Relaxed structures from a DFT study of K on Te's site in TeO2 (P41212)

They can include metastable forms and reference structures, such as a clean host or a free molecule. Learned potentials proposed many of the starting structures, and made any amorphous part.

A periodic cell (KO32Te15, net moment 1 μB), relaxed in HSE06 with forces of up to 0.21 eV/Å left:
48
Lattice="-9.6885 0 0 0 -9.6885 0 -4.8443 -4.8443 7.7035" pbc="T T T"
Te -9.489 -4.785 0.059
Te -4.726 -4.692 0.097
O -7.733 -1.308 0.394
O -3.151 -1.077 0.522
O -3.08 -5.793 0.611
O -8.201 -6.284 0.742
O -4.277 -8.195 1.281
O -8.935 -3.638 1.432
O -4.211 -3.487 1.45
Te -2.602 -7.047 1.892
Te -7.378 -2.268 1.887
Te -2.621 -2.249 1.881
Te -7.6 -7.369 2.146
O -9.066 -8.628 2.2
O -6.066 -10.365 2.436
O -11.051 -10.314 2.418
O -10.745 -5.673 2.41
O -5.926 -5.415 2.475
O -8.58 -11.301 3.249
O -3.654 -11.378 3.353
O -3.583 -6.324 3.384
O -8.32 -6.499 3.634
Te -9.86 -9.818 3.722
Te -5.015 -9.841 3.878
Te -9.776 -4.981 3.86
Te -5.045 -5.129 4.042
O -11.262 -3.508 4.036
O -6.709 -8.688 4.398
O -11.265 -8.424 4.356
O -6.463 -3.816 4.502
O -3.887 -4.229 5.117
O -10.519 -10.905 5.204
O -5.464 -10.987 5.273
O -5.529 -6.397 5.268
O -10.474 -5.945 5.312
Te -11.979 -12.25 5.475
Te -7.092 -12.236 5.821
Te -7.204 -7.569 5.835
Te -11.91 -7.426 5.853
O -8.468 -9.113 6.32
O -8.476 -4.08 6.264
O -13.102 -9.101 6.424
O -11.102 -13.049 6.923
O -6.034 -8.069 7.206
O -10.705 -7.923 7.177
O -6.202 -12.558 7.367
K -5.124 -5.121 7.649
Te -9.598 -14.305 7.662

A periodic cell (KO32Te15, charge -1), relaxed in HSE06 with forces of up to 0.19 eV/Å left:
48
Lattice="-9.6885 0 0 0 -9.6885 0 -4.8443 -4.8443 7.7035" pbc="T T T"
Te -9.513 -4.787 0.05
Te -4.714 -4.663 0.14
O -7.736 -1.328 0.417
O -3.085 -1.039 0.545
O -8.143 -6.194 0.644
O -3.099 -5.83 0.657
O -4.271 -8.237 1.335
O -8.957 -3.652 1.431
O -4.16 -3.431 1.437
Te -2.589 -7.06 1.95
Te -7.377 -2.305 1.896
Te -2.552 -2.2 1.915
O -9.055 -8.566 1.964
Te -7.637 -7.381 2.027
O -6.056 -10.38 2.449
O -10.767 -5.659 2.429
O -5.889 -5.312 2.429
O -10.982 -10.307 2.462
O -8.57 -11.374 3.239
O -3.612 -11.336 3.367
O -3.614 -6.351 3.402
O -8.329 -6.504 3.548
Te -9.769 -9.784 3.761
Te -5.018 -9.834 3.884
Te -9.749 -4.996 3.864
Te -5.07 -5.113 4.034
O -11.236 -3.511 4.095
O -6.722 -8.707 4.416
O -11.427 -8.435 4.359
O -6.505 -3.818 4.514
O -3.907 -4.223 5.09
O -5.574 -6.393 5.237
O -5.461 -11 5.266
O -10.472 -10.92 5.258
O -10.437 -5.977 5.298
Te -11.896 -12.195 5.521
Te -7.093 -12.226 5.829
Te -7.227 -7.573 5.837
Te -11.959 -7.421 5.835
O -8.485 -4.068 6.291
O -13.173 -9.081 6.392
O -8.422 -9.121 6.386
O -11.073 -13.038 6.994
O -10.737 -7.964 7.145
O -6.038 -8.014 7.208
O -6.183 -12.567 7.354
K -5.107 -5.132 7.632
Te -9.586 -14.32 7.696

A periodic cell (KO32Te15, charge -3), relaxed in HSE06:
48
Lattice="-9.6885 0 0 0 -9.6885 0 -4.8443 -4.8443 7.7035" pbc="T T T"
Te -9.502 -4.744 0.019
Te -4.67 -4.67 -0.001
K -0.286 -0.286 0
O -7.713 -1.343 0.416
O -8.129 -6.106 0.557
O -3.119 -5.912 0.595
O -3.028 -1.085 0.559
O -4.185 -8.353 1.363
O -8.943 -3.627 1.413
O -4.144 -3.482 1.353
O -9.042 -8.436 1.809
Te -2.538 -7.124 1.898
Te -7.341 -2.311 1.897
Te -2.545 -2.234 1.948
Te -7.632 -7.297 1.985
O -6.076 -10.332 2.448
O -10.807 -5.583 2.41
O -6.036 -5.417 2.385
O -11.015 -10.375 2.561
O -8.535 -11.412 3.229
O -3.727 -11.44 3.329
O -3.597 -6.55 3.325
O -8.397 -6.467 3.519
Te -4.992 -4.935 3.817
Te -9.78 -9.835 3.887
Te -4.973 -9.817 3.852
Te -9.789 -4.945 3.851
O -11.311 -3.551 4.185
O -6.595 -8.569 4.375
O -11.393 -8.439 4.379
O -6.567 -3.688 4.474
O -5.532 -6.169 5.144
O -10.262 -10.878 5.32
O -5.488 -10.918 5.257
O -10.428 -5.96 5.295
Te -12.142 -12.475 5.719
Te -7.155 -12.184 5.808
Te -11.967 -7.381 5.807
Te -7.079 -7.388 5.756
O -13.279 -4.198 5.895
O -13.195 -9.028 6.343
O -8.47 -4.098 6.293
O -8.324 -8.99 6.351
O -10.95 -12.973 7.146
O -10.754 -7.96 7.109
O -5.928 -7.873 7.144
O -6.185 -12.556 7.288
Te -9.588 -14.347 7.685

A periodic cell (KO32Te15, charge -2, net moment 1 μB), relaxed in HSE06 with forces of up to 0.20 eV/Å left:
48
Lattice="-9.6885 0 0 0 -9.6885 0 -4.8443 -4.8443 7.7035" pbc="T T T"
Te -9.479 -4.741 0.024
K -0.255 -0.259 0.015
O -7.68 -1.316 0.373
O -3.072 -1.12 0.535
O -3.111 -5.896 0.569
O -8.261 -6.283 0.697
O -4.198 -8.334 1.336
O -4.185 -3.52 1.344
O -8.887 -3.643 1.417
Te -2.566 -7.115 1.879
Te -7.326 -2.265 1.875
Te -2.6 -2.272 1.922
Te -7.538 -7.26 2.147
O -9.055 -8.598 2.177
O -6.069 -10.316 2.441
O -10.813 -5.579 2.423
O -11.062 -10.366 2.495
O -6.154 -5.586 2.454
O -8.546 -11.327 3.182
O -3.747 -11.468 3.326
O -3.623 -6.552 3.315
O -8.407 -6.501 3.635
Te -9.802 -9.796 3.737
Te -5.027 -4.968 3.834
Te -4.958 -9.83 3.852
Te -9.818 -4.914 3.861
O -11.295 -3.498 4.165
O -11.291 -8.386 4.302
O -6.558 -8.523 4.365
O -6.579 -3.7 4.451
O -5.496 -6.154 5.202
O -5.499 -10.91 5.258
O -10.244 -10.776 5.254
O -10.491 -5.902 5.312
Te -12.161 -12.458 5.7
Te -7.152 -12.205 5.804
Te -11.928 -7.395 5.777
Te -7.045 -7.391 5.787
O -3.649 -4.161 5.796
O -8.276 -8.996 6.32
O -8.481 -4.104 6.275
O -13.092 -9.104 6.388
O -10.975 -12.972 7.107
O -10.684 -7.932 7.059
O -5.869 -7.907 7.155
O -6.183 -12.575 7.286
Te -9.497 -9.52 7.636
Te -9.603 -14.34 7.667

A periodic cell (KO32Te15, charge +1), relaxed in DD-RSH-CAM with forces of up to 0.18 eV/Å left:
{"group": "C2", "cell": {"a": 13.702, "b": 13.702, "c": 10.309, "beta": 131.65}, "sites": [["K", "2a", 0, 0.022, 0], ["O", "4c", 0.0565, 0.8515, 0.6803], ["O", "4c", 0.0763, 0.0279, 0.4128], ["O", "4c", 0.0798, 0.5069, 0.4335], ["O", "4c", 0.0822, 0.349, 0.6859], ["O", "4c", 0.1005, 0.4551, 0.9233], ["O", "4c", 0.1207, 0.6403, 0.8431], ["O", "4c", 0.1282, 0.4028, 0.1838], ["O", "4c", 0.1332, 0.1473, 0.8135], ["O", "4c", 0.1451, 0.2267, 0.0654], ["O", "4c", 0.1487, 0.9689, 0.9534], ["O", "4c", 0.1585, 0.7467, 0.1178], ["O", "4c", 0.1599, 0.2612, 0.5145], ["O", "4c", 0.183, 0.7846, 0.5731], ["O", "4c", 0.1867, 0.9143, 0.3341], ["O", "4c", 0.1893, 0.5987, 0.3372], ["O", "4c", 0.2001, 0.1091, 0.3045], ["Te", "2a", 0, 0.4843, 0], ["Te", "2b", 0, 0.2634, 0.5], ["Te", "2b", 0, 0.7701, 0.5], ["Te", "4c", 0.1053, 0.496, 0.7587], ["Te", "4c", 0.1077, 0.9986, 0.7527], ["Te", "4c", 0.1424, 0.2588, 0.2373], ["Te", "4c", 0.1634, 0.7589, 0.2991], ["Te", "4c", 0.2417, 0.0248, 0.4689], ["Te", "4c", 0.2446, 0.7318, 0.0085]]}

A periodic cell (KO32Te15, net moment 1 μB), relaxed in DD-RSH-CAM with forces of up to 0.26 eV/Å left:
48
Lattice="-9.6885 0 0 0 -9.6885 0 -4.8443 -4.8443 7.7035" pbc="T T T"
Te -9.469 -4.773 0.052
Te -4.687 -4.661 0.103
O -7.75 -1.344 0.389
O -3.157 -1.022 0.542
O -3.09 -5.756 0.679
O -8.247 -6.293 0.784
O -4.275 -8.167 1.257
O -8.925 -3.653 1.423
O -4.184 -3.42 1.391
Te -2.621 -7.03 1.914
Te -7.416 -2.264 1.89
Te -2.643 -2.203 1.871
O -9.085 -8.623 2.221
Te -7.642 -7.366 2.158
O -11.072 -10.283 2.419
O -10.769 -5.696 2.45
O -6.12 -10.383 2.464
O -5.895 -5.366 2.489
O -8.639 -11.272 3.181
O -3.672 -11.355 3.321
O -3.613 -6.361 3.382
O -8.335 -6.494 3.628
Te -9.872 -9.81 3.692
Te -5.05 -9.875 3.873
Te -9.802 -4.999 3.868
Te -5.041 -5.148 4.062
O -11.238 -3.523 4.052
O -6.699 -8.699 4.419
O -11.232 -8.442 4.373
O -6.456 -3.884 4.58
O -3.868 -4.237 5.068
O -5.492 -11.029 5.232
O -10.516 -10.919 5.154
O -5.531 -6.419 5.26
O -10.501 -5.961 5.293
Te -11.918 -12.238 5.465
Te -7.09 -12.276 5.811
Te -7.172 -7.595 5.845
Te -11.882 -7.446 5.846
O -8.48 -4.08 6.279
O -8.418 -9.105 6.361
O -13.06 -9.117 6.463
O -11.051 -13.021 6.898
O -10.672 -7.933 7.133
O -5.991 -8.083 7.183
O -6.227 -12.561 7.358
K -5.112 -5.094 7.645
Te -9.581 -14.277 7.672

A periodic cell (KO32Te15, charge -1), relaxed in DD-RSH-CAM with forces of up to 0.41 eV/Å left:
48
Lattice="-9.6885 0 0 0 -9.6885 0 -4.8443 -4.8443 7.7035" pbc="T T T"
Te -9.494 -4.77 0.053
Te -4.689 -4.636 0.143
O -7.748 -1.353 0.424
O -3.086 -0.985 0.568
O -8.17 -6.177 0.668
O -3.107 -5.791 0.713
O -4.266 -8.208 1.307
O -8.955 -3.652 1.424
O -4.136 -3.371 1.375
O -9.05 -8.557 1.945
Te -7.415 -2.298 1.906
Te -2.573 -2.159 1.907
Te -7.667 -7.368 2.017
Te -2.61 -7.035 1.965
O -6.097 -10.404 2.482
O -11.003 -10.29 2.471
O -10.787 -5.679 2.461
O -5.845 -5.262 2.453
O -8.623 -11.347 3.192
O -3.631 -11.325 3.339
O -3.632 -6.367 3.404
O -8.347 -6.499 3.521
Te -9.793 -9.791 3.752
Te -5.042 -9.865 3.883
Te -9.766 -5.024 3.869
Te -5.054 -5.125 4.059
O -11.221 -3.54 4.113
O -6.703 -8.725 4.44
O -11.424 -8.462 4.387
O -6.483 -3.87 4.579
O -3.893 -4.237 5.074
O -5.48 -11.037 5.234
O -10.477 -10.938 5.203
O -5.584 -6.41 5.221
O -10.449 -6.006 5.276
Te -11.86 -12.213 5.51
Te -7.086 -12.257 5.821
Te -7.202 -7.603 5.838
Te -11.942 -7.444 5.839
O -8.473 -4.068 6.303
O -13.152 -9.077 6.428
O -8.394 -9.114 6.411
O -11.024 -13.019 6.965
O -10.718 -7.979 7.117
O -6.017 -8.017 7.189
O -6.2 -12.565 7.347
K -5.103 -5.117 7.636
Te -9.56 -14.29 7.698

A periodic cell (KO32Te15, charge -2, net moment 1 μB), relaxed in DD-RSH-CAM:
48
Lattice="-9.6885 0 0 0 -9.6885 0 -4.8443 -4.8443 7.7035" pbc="T T T"
Te -9.488 -4.764 0.044
Te -4.654 -4.628 0.071
O -7.743 -1.375 0.437
O -8.159 -6.123 0.64
O -3.08 -0.992 0.577
O -3.098 -5.796 0.701
O -4.285 -8.21 1.267
O -4.165 -3.384 1.342
O -8.95 -3.651 1.42
O -9.02 -8.492 1.9
Te -2.582 -7.059 1.937
Te -7.395 -2.326 1.911
Te -2.575 -2.182 1.9
Te -7.655 -7.318 2.015
O -10.769 -5.689 2.418
O -11.012 -10.359 2.498
O -6.11 -10.385 2.488
O -5.929 -5.4 2.487
O -8.594 -11.422 3.217
O -3.686 -11.398 3.318
O -3.553 -6.447 3.407
O -8.374 -6.458 3.52
Te -9.791 -5.023 3.85
Te -9.845 -9.914 3.862
Te -5.024 -9.848 3.862
Te -4.949 -4.971 3.99
O -11.364 -3.625 4.075
O -6.603 -8.61 4.411
O -11.417 -8.518 4.409
O -6.466 -3.754 4.583
O -10.475 -11.053 5.191
O -5.499 -10.966 5.243
O -5.519 -6.233 5.206
O -10.45 -6.028 5.251
Te -12.103 -12.432 5.526
O -3.771 -4.243 5.509
Te -7.118 -12.21 5.829
Te -11.955 -7.456 5.82
Te -7.086 -7.46 5.791
O -8.505 -4.048 6.294
O -13.17 -9.063 6.403
O -8.341 -9.017 6.389
O -11.122 -13.143 6.952
O -10.737 -7.991 7.1
O -5.946 -7.927 7.154
O -6.211 -12.538 7.337
Te -9.592 -14.305 7.679
K -5.098 -5.093 7.698

A periodic cell (KO32Te15, charge -3), relaxed in DD-RSH-CAM with forces of up to 0.22 eV/Å left:
48
Lattice="-9.6885 0 0 0 -9.6885 0 -4.8443 -4.8443 7.7035" pbc="T T T"
Te -9.477 -4.723 0.021
Te -4.64 -4.64 0
K -0.274 -0.274 0
O -7.713 -1.361 0.434
O -8.138 -6.069 0.592
O -3.123 -5.888 0.62
O -3.03 -1.06 0.584
O -4.176 -8.326 1.331
O -4.128 -3.458 1.329
O -8.942 -3.614 1.398
O -9.051 -8.41 1.781
Te -2.561 -7.098 1.901
Te -7.365 -2.308 1.911
Te -2.561 -2.207 1.948
Te -7.669 -7.273 1.981
O -10.836 -5.59 2.435
O -6.035 -5.416 2.42
O -6.105 -10.354 2.477
O -11.028 -10.384 2.574
O -8.567 -11.393 3.199
O -3.74 -11.42 3.301
O -3.617 -6.545 3.308
O -8.423 -6.459 3.493
Te -5.001 -4.95 3.832
Te -9.795 -9.843 3.871
Te -4.999 -9.844 3.852
Te -9.815 -4.971 3.851
O -11.303 -3.578 4.212
O -6.575 -8.582 4.403
O -11.388 -8.46 4.396
O -6.549 -3.722 4.505
O -5.541 -6.182 5.131
O -5.51 -10.948 5.228
O -10.261 -10.878 5.284
O -10.436 -5.989 5.268
Te -12.119 -12.511 5.723
Te -7.151 -12.209 5.795
Te -11.941 -7.405 5.803
Te -7.052 -7.403 5.756
O -13.253 -4.208 5.923
O -8.458 -4.096 6.307
O -13.169 -9.019 6.375
O -8.3 -8.974 6.375
O -10.913 -12.982 7.112
O -10.73 -7.965 7.084
O -5.904 -7.875 7.119
O -6.203 -12.556 7.27
Te -9.567 -14.322 7.683

A periodic cell (KO32Te15, charge -2, net moment 1 μB), relaxed in DD-RSH-CAM with forces of up to 0.11 eV/Å left:
48
Lattice="-9.6885 0 0 0 -9.6885 0 -4.8443 -4.8443 7.7035" pbc="T T T"
Te -9.454 -4.725 0.024
K -0.244 -0.255 0.006
O -7.676 -1.342 0.371
O -3.124 -5.878 0.598
O -3.069 -1.095 0.552
O -8.283 -6.261 0.744
O -4.192 -8.315 1.303
O -4.16 -3.489 1.321
O -8.878 -3.639 1.405
Te -2.593 -7.099 1.879
Te -7.349 -2.254 1.875
Te -2.608 -2.235 1.918
O -9.076 -8.592 2.178
Te -7.583 -7.252 2.166
O -11.063 -10.356 2.506
O -6.103 -10.329 2.463
O -10.855 -5.587 2.458
O -6.182 -5.603 2.494
O -8.581 -11.29 3.123
O -3.755 -11.438 3.297
O -3.658 -6.556 3.287
O -8.445 -6.505 3.625
Te -9.8 -9.777 3.716
Te -4.989 -9.856 3.849
Te -5.054 -4.992 3.832
Te -9.85 -4.932 3.861
O -11.283 -3.519 4.199
O -11.279 -8.388 4.303
O -6.543 -8.533 4.394
O -6.564 -3.743 4.486
O -5.525 -10.948 5.22
O -10.209 -10.749 5.225
O -5.498 -6.166 5.193
O -10.509 -5.92 5.289
Te -12.144 -12.486 5.704
Te -7.154 -12.233 5.793
Te -11.893 -7.413 5.77
Te -7.013 -7.407 5.801
O -13.31 -4.163 5.834
O -8.48 -4.1 6.283
O -13.056 -9.11 6.427
O -8.224 -8.983 6.367
O -10.642 -7.937 7.017
O -10.94 -12.977 7.077
O -5.826 -7.908 7.131
O -6.208 -12.584 7.27
Te -9.462 -9.49 7.636
Te -9.591 -14.318 7.664

A periodic cell (KO32Te15, charge -2, net moment 1 μB), relaxed in HSE06 with forces of up to 0.19 eV/Å left:
48
Lattice="-9.6885 0 0 0 -9.6885 0 -4.8443 -4.8443 7.7035" pbc="T T T"
Te -9.502 -4.765 0.034
Te -4.677 -4.652 0.069
O -7.735 -1.343 0.423
O -8.124 -6.129 0.593
O -3.087 -5.834 0.646
O -3.06 -1.021 0.554
O -4.263 -8.247 1.313
O -8.947 -3.642 1.427
O -4.153 -3.424 1.376
O -9.006 -8.491 1.898
Te -2.551 -7.076 1.926
Te -7.356 -2.317 1.901
Te -2.538 -2.21 1.91
Te -7.612 -7.318 2.003
O -10.744 -5.651 2.392
O -5.928 -5.394 2.445
O -10.995 -10.34 2.507
O -6.067 -10.345 2.451
O -8.545 -11.422 3.251
O -3.672 -11.398 3.334
O -3.538 -6.444 3.405
O -8.34 -6.447 3.533
Te -9.757 -4.977 3.845
Te -9.808 -9.869 3.88
Te -4.987 -9.803 3.857
Te -4.942 -4.947 3.961
O -11.341 -3.566 4.064
O -6.621 -8.588 4.381
O -11.403 -8.469 4.391
O -6.48 -3.704 4.53
O -5.521 -6.211 5.201
O -10.433 -11 5.251
O -5.469 -10.919 5.263
O -10.42 -5.975 5.279
Te -12.1 -12.394 5.549
O -3.759 -4.211 5.526
Te -7.114 -12.166 5.832
Te -11.964 -7.407 5.825
Te -7.121 -7.438 5.785
O -8.49 -4.041 6.289
O -13.182 -9.041 6.369
O -8.365 -9.027 6.359
O -11.131 -13.11 7.006
O -10.744 -7.959 7.132
O -5.966 -7.912 7.166
O -6.167 -12.526 7.334
Te -9.588 -14.328 7.681
K -5.107 -5.102 7.689

A periodic cell (KO32Te15, charge +1), relaxed in r2SCAN with forces of up to 0.23 eV/Å left:
48
Lattice="-9.6885 0 0 0 -9.6885 0 -4.8443 -4.8443 7.7035" pbc="T T T"
Te -4.731 -4.731 0.001
K -0.247 -0.246 0.001
Te -9.477 -4.777 0.057
O -7.711 -1.347 0.324
O -3.248 -1.158 0.493
O -3.042 -5.768 0.562
O -8.185 -6.283 0.833
O -4.284 -8.165 1.242
O -8.946 -3.615 1.451
O -4.289 -3.591 1.468
Te -2.57 -7.036 1.849
Te -2.698 -2.342 1.856
Te -7.395 -2.248 1.887
Te -7.434 -7.229 2.252
O -6.115 -10.32 2.423
O -1.51 -10.301 2.364
O -10.726 -5.665 2.387
O -9.036 -8.671 2.507
O -6.007 -5.581 2.52
O -8.66 -11.275 3.233
O -3.747 -11.479 3.338
O -3.564 -6.271 3.361
Te -9.96 -9.854 3.647
O -8.279 -6.429 3.724
Te -5.005 -9.849 3.852
Te -9.78 -4.935 3.852
O -11.273 -3.434 3.98
Te -5.009 -5.115 4.058
O -11.116 -8.409 4.345
O -6.635 -8.591 4.367
O -6.431 -3.814 4.473
O -10.427 -10.851 5.186
O -3.827 -4.191 5.199
O -5.476 -10.959 5.283
O -5.457 -6.353 5.342
O -10.509 -5.882 5.317
Te -12.073 -12.279 5.451
Te -7.091 -12.239 5.821
Te -7.187 -7.542 5.848
Te -11.879 -7.413 5.858
O -8.436 -9.134 6.237
O -8.459 -4.101 6.254
O -13.01 -9.127 6.462
O -11.128 -13.029 6.871
O -10.612 -7.886 7.144
O -6.003 -8.091 7.212
O -6.191 -12.554 7.383
Te -9.623 -14.321 7.647

A periodic cell (KO32Te15, charge -2, atomic moments summing to 0.8 μB), relaxed in r2SCAN:
48
Lattice="-9.6885 0 0 0 -9.6885 0 -4.8443 -4.8443 7.7035" pbc="T T T"
Te -9.508 -4.767 0.011
K -0.282 -0.284 0.018
O -7.692 -1.33 0.358
O -3.065 -1.143 0.528
O -3.136 -5.929 0.567
O -8.294 -6.321 0.682
O -4.217 -8.366 1.35
O -4.213 -3.543 1.343
O -8.904 -3.668 1.421
Te -2.569 -7.147 1.884
Te -7.326 -2.295 1.866
Te -2.601 -2.311 1.92
Te -7.544 -7.278 2.146
O -9.069 -8.632 2.168
O -6.096 -10.309 2.431
O -10.852 -5.564 2.421
O -6.183 -5.581 2.435
O -11.084 -10.378 2.518
O -8.567 -11.363 3.178
O -3.778 -11.497 3.32
O -3.652 -6.59 3.318
O -8.435 -6.513 3.628
Te -9.797 -9.799 3.748
Te -4.957 -9.825 3.837
Te -5.041 -4.963 3.82
Te -9.825 -4.899 3.851
O -11.319 -3.495 4.168
O -11.294 -8.376 4.289
O -6.589 -8.523 4.353
O -6.61 -3.696 4.428
O -5.525 -6.152 5.194
O -5.503 -10.912 5.253
O -10.248 -10.788 5.287
O -10.506 -5.89 5.317
Te -12.189 -12.454 5.716
Te -7.177 -12.195 5.803
Te -11.942 -7.38 5.776
Te -7.087 -7.389 5.795
O -13.345 -4.19 5.823
O -8.257 -9.041 6.332
O -8.491 -4.121 6.274
O -13.083 -9.138 6.394
O -10.665 -7.923 7.038
O -10.987 -12.973 7.126
O -5.866 -7.897 7.143
O -6.173 -12.584 7.271
Te -9.53 -9.557 7.623
Te -9.628 -14.375 7.668
